Calculated properties

* SrNb2C2 (P2/m), -3% biaxial strain in the (001) plane: DFT-r2SCAN lattice constant a 4.882 angstrom, unit-cell edge length b 3.171 angstrom, lattice parameter c 5.860 angstrom, D_calc 5.839 g cm⁻³, avg. NN distance rNN 2.225 angstrom, minimum first-shell distance around Sr 2.911 angstrom
* CrGeTe3, freestanding sheet, both in-plane lattice constants changed by +3.2%: DFT (LDA) ionization energy 5.45 eV
* wurtzite carborundum, +1.5% [1-100]/[0001] shear strain: DFT-PBEsol lowest Γ-point phonon frequency excluding acoustic modes (imaginary reported as negative) 253.3 1/cm, mean electronic dielectric constant ε∞ 7.160, polarization-averaged long-wavelength refractive index 2.676 [experimental value: unstrained SiC (2H, P63mc): refractive index = 2.6686 (at 500 nm); unstrained SiC (P63mc): electronic permittivity = 6.51 (in the basal plane, long-wavelength limit of Cauchy fit to measured indices)]
* CdCl2 (P-4m2): PBE+D3(BJ) lowest Γ-point phonon frequency excluding acoustic modes (imaginary reported as negative) 49.10 1/cm, mean electronic dielectric constant ε∞ 3.175, polarization-averaged long-wavelength refractive index 1.782, ne − no -0.071 [experimental value: CdCl2 (R-3m): refractive index = 1.85 (at 589 nm, middle principal value)]
* rock-salt hafnium mononitride (No. 225): DFT-PBE (remark: doubtful) elastic stiffness c11 578.9 GPa [experimental value: C11 = 679 GPa (rock salt)]
* TiO2 (titania) (No. 136), cell parameters taken from SnO2: DFT-PBE elastic Debye temperature θD 608.7 K [experimental value: unstrained TiO2 (rutile, P42/mnm): Debye temperature = 781 K (from elastic constants, averaged acoustic velocities)]
* SiO2 (silicon dioxide) (No. 180): DFT-PBE (remark: doubtful: the differences between the cells may be largely numerical noise or rounding) hole effective mass (harmonic mean over directions) 3.056 m0
* wurtzite indium(III) antimonide (No. 186): PBEsol+D3(BJ) lowest Γ-point phonon frequency excluding acoustic modes (imaginary reported as negative) 26.77 1/cm
* CdPbSSe (No. 25): DFT-r2SCAN V/N 32.1 Å³ per atom
* cubic argentous oxide (No. 224): DFT-HSE06 calculated E_gap 1.22 eV [experimental value: band gap = 1.35 eV (approximate)]
* SrNiOTe (Cmcm): DFT-r2SCAN (remark: doubtful: it includes the strain energy of another functional's geometry) enthalpy of formation -1.28 eV/atom
* Ge8Lu4Pd (No. 25), external pressure of 10 GPa: DFT-PBEsol V/N 17.4 Å³ per atom